Computed values

LiCuZrS3 in Cmcm / PET-OMat-S (machine-learned potential) / volume: 18.2 Å³ per atom
TaVNb2O10 in Cm, at 10 GPa / r2SCAN / volume: 11.7 Å³ per atom
ordered Hf0.8Zr0.2Se2 in P-3m1 / PBE+D3(BJ) / volume: 24.3 Å³ per atom
Re3B in Cmcm, biaxially strained by -0.5% in the (001) plane / PET-OMat-S (machine-learned potential) / volume: 12.5 Å³ per atom [measured: unstrained Re3B (Cmcm): volume = 12.21 Å³/atom (diffraction)]